DFT results

r²SCAN predicts that Hf3Si4C7 (space group No. 160) (remark: doubtful) has a reciprocal of the direction-averaged inverse hole effective mass of 2.427 m_e. HSE06+BSE gives ordered Ba0.5Ca0.5WO4 (space group No. 119) (at the lattice parameters of BaSrW2O8) a binding energy of the first direct exciton of 2.139 eV, an optical gap (lowest bright exciton) of 4.417 eV and a real part of the complex refractive index at 589 nm with excitonic effects of 1.839. PET-OMat-S+D3(BJ) (machine-learned potential) predicts that BeMg3Se2Te2 (space group No. 25) has an atomic volume of 26.5 Å³/atom. r²SCAN predicts that ordered Ga0.25Al0.625In0.125N (space group No. 6) has an atomic volume of 11.2 Å³/atom. r²SCAN gives Ag2In (space group No. 63) a longest In–neighbour distance in the first coordination sphere of 3.109 Å. r²SCAN predicts that Zr2Si (space group No. 140) has an atomic volume of 19.4 Å³/atom. Experimentally, it has a volume of 19.29 Å³/atom (diffraction). PBEsol+D3(BJ)-ATM gives Cu2ZnBr4 (space group No. 111) an electron effective mass m* of 0.22 m_e. r²SCAN+SOC gives Na2ThAs2 (space group P-3m1) an atomic volume of 26.3 Å³/atom.